Calculated properties

In experiments on unstrained Ti2CSn (211 MAX phase, P63/mmc), the density is 6.36 g/cm³ (theoretical density from lattice parameters). In experiments on unstrained Ti2CSn (P63/mmc), a = 3.16, c = 13.68 Å.
Q: What does DFT (PBEsol) give for Ti₂CSn MAX phase (-1% [0001] uniaxial strain)?
A: The lattice constant a is 3.146 Å, the lattice constant c is 13.49 Å, the density is 6.500 g/cm³, the mean distance to the nearest neighbour is 2.320 Å, the shortest distance from Ti to its first shell of neighbours is 2.122 Å and the longest distance from Ti to its first shell of neighbours is 2.122 Å.

Experiment gives ZnSe (P63mc) a = 4 Å (wurtzite, metastable phase) and a density of 5.266 g/cm³ (wurtzite).
Task: estimate the DFT (PBEsol) result for wurtzite ZnSe (P63mc).
Answer: lattice constant a 3.975 Å, lattice constant c 6.532 Å, density 5.363 g/cm³, mean distance to the nearest neighbour 2.438 Å and shortest distance from Zn to another atom 2.438 Å

When Zr2N2S (P-3m1) is measured, a = 3.605, c = 6.412 Å (diffraction).
Q: What does r2SCAN meta-GGA give for Zr₂N₂S (P3̄m1)?
A: The lattice constant a is 3.619 Å, the lattice constant c is 6.438 Å, the density is 5.514 g/cm³ and the mean distance to the nearest neighbour is 2.275 Å.

Q: What does r2SCAN meta-GGA give for Al₃NP₂ (P3m1)?
A: The lattice constant a is 3.609 Å, the lattice constant c is 8.959 Å, the density is 2.578 g/cm³, the mean distance to the nearest neighbour is 2.129 Å, the shortest distance from N to its first shell of neighbours is 1.890 Å and the longest distance from N to its first shell of neighbours is 2.145 Å.

Experiment gives Al (Fm-3m) at ambient pressure a density of 2.6989 g/cm³ (293 K, 99.996% purity). Experiment gives Al (fcc, Fm-3m) at ambient pressure a = 4.049 Å (powder XRD).
Q: What does DFT (PBEsol) give for aluminium (Al) (2.5 GPa)?
A: The lattice constant a is 3.976 Å, the density is 2.852 g/cm³, the mean distance to the nearest neighbour is 2.811 Å, the shortest distance from Al to its first shell of neighbours is 2.811 Å, the longest distance from Al to its first shell of neighbours is 2.811 Å and the change in volume is -2.781 %.

Experimentally, unstrained BaCu2S2 (I4/mmm) has a = 3.91 Å.
Q: What does DFT (PBEsol) give for BaCu2S2 (I4/mmm) (+3% biaxial strain in the (001) plane)?
A: The lattice constant a is 3.954 Å, the lattice constant c is 12.09 Å, the density is 5.773 g/cm³, the mean distance to the nearest neighbour is 2.557 Å, the shortest distance from Ba to its first shell of neighbours is 3.273 Å and the longest distance from Ba to its first shell of neighbours is 3.273 Å.

Q: What does DFT (PBEsol) give for zinc silicon nitride (ZnSiN₂) (R3m) (biaxial ε∥ = +4.5%, (112̄0) plane)?
A: The lattice constant a is 3.143 Å, the lattice constant c is 16.17 Å, the density is 4.530 g/cm³, the mean distance to the nearest neighbour is 1.795 Å, the shortest distance from N to its first shell of neighbours is 1.676 Å and the longest distance from N to its first shell of neighbours is 2.248 Å.

Experiment gives SiO2 (Cc) a = 18.49, b = 4.991 Å (single crystal, single-crystal X-ray diffraction, on the paper's own axes). Experiment gives SiO2 (low tridymite (monoclinic), Cc) at ambient pressure a density of 2.27 g/cm³ (293 K).
Q: What does r2SCAN meta-GGA give for silicon(IV) oxide (SiO₂) (Cc) (9 GPa)?
A: The lattice constant a is 4.764 Å, the lattice constant b is 7.776 Å, the lattice constant c is 7.731 Å, the density is 2.804 g/cm³, the mean distance to the nearest neighbour is 1.595 Å and the shortest distance from O to its first shell of neighbours is 1.585 Å.

Task: estimate the DFT (PBEsol) result for TiNbCN (P3m1).
Answer: lattice constant a 2.963 Å, lattice constant c 5.530 Å, density 6.590 g/cm³ and mean distance to the nearest neighbour 2.188 Å

In experiments on unstrained Ti2AlN (P63/mmc), a = 2.99, c = 13.61 Å. In experiments on unstrained Ti2AlN (hexagonal H phase, P63/mmc), the density is 4.3 g/cm³ (calculated from lattice parameters).
Task: estimate the DFT (PBEsol) result for Ti₂AlN MAX phase (biaxial ε∥ = +0.5%, (0001) plane).
Answer: lattice constant a 2.979 Å, lattice constant c 13.48 Å, density 4.381 g/cm³, mean distance to the nearest neighbour 2.253 Å, shortest distance from Ti to its first shell of neighbours 2.066 Å and longest distance from Ti to its first shell of neighbours 2.066 Å

Task: estimate the DFT (PBEsol) result for ScGaAl₂N₄ (P4̄2m) (biaxial ε∥ = +3.6%, (001) plane).
Answer: lattice constant a 4.673 Å, lattice constant c 4.337 Å, density 3.940 g/cm³, mean distance to the nearest neighbour 1.955 Å, shortest distance from Al to its first shell of neighbours 1.932 Å and longest distance from Al to its first shell of neighbours 1.932 Å

Experiment gives unstrained ScAuGe (P63mc) a = 4.308, c = 6.846 Å (diffraction).
Q: What does DFT (PBEsol) give for ScAuGe (P6₃mc) (biaxial ε∥ = +1%, (0001) plane)?
A: The lattice constant a is 4.353 Å, the lattice constant c is 6.736 Å, the density is 9.449 g/cm³, the mean distance to the nearest neighbour is 2.678 Å, the shortest distance from Sc to its first shell of neighbours is 2.840 Å and the longest distance from Sc to its first shell of neighbours is 3.368 Å.

When In (tetragonal, I4/mmm) at ambient pressure is measured, a = 3.253 Å.
Q: What does DFT (PBEsol) give for In (I4/mmm) (at 0.5 GPa) (remark: doubtful: the cell's symmetry or starting geometry may have kept it from a lower structure)?
A: The lattice constant a is 3.360 Å, the lattice constant c is 4.485 Å, the mean distance to the nearest neighbour is 3.267 Å, the shortest distance from In to its first shell of neighbours is 3.267 Å and the longest distance from In to its first shell of neighbours is 3.360 Å.

Experimentally, Mg2Si (Fm-3m) has a = 6.347 Å (X-ray powder diffraction) and a density of 1.94 g/cm³ (300 K).
Q: What does r2SCAN meta-GGA give for dimagnesium silicide (Mg₂Si) (Fm3̄m)?
A: The lattice constant a is 6.328 Å, the density is 2.011 g/cm³, the mean distance to the nearest neighbour is 2.740 Å, the shortest distance from Si to its first shell of neighbours is 2.740 Å and the longest distance from Si to its first shell of neighbours is 2.740 Å.

Task: estimate the r2SCAN meta-GGA result for YGaN₂ (P4̄m2) (2.5 GPa).
Answer: lattice constant a 3.454 Å, lattice constant c 4.827 Å, density 5.381 g/cm³, mean distance to the nearest neighbour 2.061 Å, shortest distance from Ga to its first shell of neighbours 2.009 Å and longest distance from Ga to its first shell of neighbours 2.009 Å

Experiment gives unstrained B6P (boron carbide type, R-3m) a density of 2.597 g/cm³ (300 K, X-ray). Experiment gives unstrained B6P (rhombohedral, R-3m) a = 5.984, c = 11.85 Å (hexagonal axes).
Q: What does DFT (PBEsol) give for B6P (R-3m) (+1.2% biaxial strain in the (0001) plane)?
A: The lattice constant a is 6.041 Å, the lattice constant c is 11.73 Å, the density is 2.575 g/cm³, the mean distance to the nearest neighbour is 1.773 Å, the shortest distance from B to its first shell of neighbours is 1.740 Å and the longest distance from B to its first shell of neighbours is 1.933 Å.

In experiments on unstrained AuSn (NiAs (B8) type, P63/mmc), a = 4.323, c = 5.523 Å (powder, X-ray diffraction). In experiments on unstrained AuSn (δ, NiAs type, P63/mmc), the density is 11.74 g/cm³.
Q: What does DFT (PBEsol) give for δ-AuSn (biaxial ε∥ = +3%, (112̄0) plane)?
A: The lattice constant a is 4.391 Å, the lattice constant c is 5.707 Å, the density is 11.42 g/cm³, the mean distance to the nearest neighbour is 2.861 Å, the shortest distance from Au to its first shell of neighbours is 2.853 Å and the longest distance from Au to its first shell of neighbours is 2.880 Å.

As measured, BP (F-43m) has a = 4.538 Å (sphalerite, 298 K, low-temperature form) and a density of 2.9 g/cm³ (sphalerite, low-temperature form).
Q: What does DFT (PBEsol) give for zinc-blende BP (F-43m)?
A: The lattice constant a is 4.521 Å, the density is 3.004 g/cm³ and the mean distance to the nearest neighbour is 1.958 Å.

Q: What does DFT (PBEsol) give for MgZnSe2 (R-3m)?
A: The lattice constant a is 3.793 Å, the lattice constant c is 18.59 Å, the density is 5.326 g/cm³, the mean distance to the nearest neighbour is 2.664 Å, the shortest distance from Mg to its first shell of neighbours is 2.721 Å and the longest distance from Mg to its first shell of neighbours is 2.721 Å.

Task: estimate the DFT (PBEsol) result for AlB2P2As (I-4m2) (+1% uniaxial strain along [001]).
Answer: lattice constant a 3.430 Å, lattice constant c 15.36 Å, density 3.410 g/cm³, mean distance to the nearest neighbour 2.084 Å, shortest distance from As to its first shell of neighbours 2.099 Å and longest distance from As to its first shell of neighbours 2.099 Å

When PbSe (Fm-3m) at ambient pressure is measured, the density is 8.15 g/cm³ (300 K). When PbSe (rock-salt, Fm-3m) at ambient pressure is measured, a = 6.12 Å (300 K).
Task: estimate the r2SCAN meta-GGA result for rock salt lead monoselenide (Fm3̄m) (2 GPa).
Answer: lattice constant a 6.106 Å, density 8.351 g/cm³, mean distance to the nearest neighbour 3.053 Å, shortest distance from Pb to its first shell of neighbours 3.053 Å, longest distance from Pb to its first shell of neighbours 3.053 Å and change in volume -3.510 %

In experiments on TiH2 (Fm-3m) at ambient pressure, a = 4.454 Å (high-temperature form, above 37 C). In experiments on TiH2 (fcc, Fm-3m) at ambient pressure, the density is 3.75 g/cm³.
Task: estimate the r2SCAN meta-GGA result for fluorite-type titanium(II) hydride (6 GPa).
Answer: lattice constant a 4.355 Å, density 4.013 g/cm³, mean distance to the nearest neighbour 1.886 Å, shortest distance from Ti to its first shell of neighbours 1.886 Å, longest distance from Ti to its first shell of neighbours 1.886 Å and change in volume -3.689 %

In experiments on TaC (Fm-3m), a = 4.43 Å (fcc, pyrolytic deposit) and the density is 14.5 g/cm³ (fcc).
Q: What does DFT (PBEsol) give for rock salt tantalum(IV) carbide?
A: The lattice constant a is 4.444 Å, the density is 14.61 g/cm³ and the mean distance to the nearest neighbour is 2.222 Å.

As measured, TiN (Fm-3m) at ambient pressure has a = 4.23 Å and a density of 5.43 g/cm³ (theoretical (fully dense) value).
Q: What does DFT (PBEsol) give for titanium(III) nitride (TiN) (6 GPa)?
A: The lattice constant a is 4.177 Å, the density is 5.639 g/cm³, the mean distance to the nearest neighbour is 2.089 Å, the shortest distance from N to its first shell of neighbours is 2.089 Å, the longest distance from N to its first shell of neighbours is 2.089 Å and the change in volume is -1.901 %.

Task: estimate the DFT (PBEsol) result for AlBAs₂ (R3m) (biaxial ε∥ = -2.25%, (0001) plane).
Answer: lattice constant a 3.595 Å, lattice constant c 18.78 Å, density 4.447 g/cm³, mean distance to the nearest neighbour 2.163 Å, shortest distance from B to its first shell of neighbours 2.070 Å and longest distance from B to its first shell of neighbours 2.176 Å

Q: What does DFT (PBEsol) give for ordered Sc₀.₅Ga₀.₅N (P3m1)?
A: The lattice constant a is 3.334 Å, the lattice constant c is 10.62 Å, the density is 4.636 g/cm³ and the mean distance to the nearest neighbour is 1.994 Å.

In the lab, LaZn5 (P6/mmm) shows a = 5.427, c = 4.225 Å (CaCu5 type).
Q: What does DFT (PBEsol) give for LaZn₅ (P6/mmm)?
A: The lattice constant a is 5.366 Å, the lattice constant c is 4.192 Å, the density is 7.400 g/cm³ and the mean distance to the nearest neighbour is 2.688 Å.

As measured, ZrPtSi (Pnma) has a = 6.597, b = 3.902, c = 7.54 Å (powder XRD, on the paper's own axes).
Task: estimate the DFT (PBEsol) result for ZrPtSi (Pnma).
Answer: lattice constant a 6.579 Å, lattice constant b 3.889 Å, lattice constant c 7.537 Å, density 10.83 g/cm³ and mean distance to the nearest neighbour 2.564 Å

As measured, YPtSb (F-43m) has a = 6.538 Å (MgAgAs type).
Q: What does DFT (PBEsol) give for yttrium platinum antimonide (YPtSb) (F4̄3m)?
A: The lattice constant a is 6.529 Å, the density is 9.686 g/cm³ and the mean distance to the nearest neighbour is 2.827 Å.

Task: estimate the DFT (PBEsol) result for Cd2ZnTe3 (I-4m2).
Answer: lattice constant a 4.481 Å, lattice constant c 19.15 Å, density 5.814 g/cm³ and mean distance to the nearest neighbour 2.727 Å

Q: What does DFT (PBEsol) give for AlBPSb (P3m1) (12 GPa)?
A: The lattice constant a is 3.614 Å, the lattice constant c is 6.151 Å, the density is 4.546 g/cm³, the mean distance to the nearest neighbour is 2.088 Å, the shortest distance from P to its first shell of neighbours is 1.931 Å and the longest distance from P to its first shell of neighbours is 1.931 Å.

In experiments on Li3Sb (Fm-3m), a = 6.56 Å (β, cubic) and the density is 3.29 g/cm³ (β).
Q: What does DFT (PBEsol) give for trilithium antimonide (Li₃Sb) (Fm3̄m)?
A: The lattice constant a is 6.484 Å, the density is 3.474 g/cm³ and the mean distance to the nearest neighbour is 2.808 Å.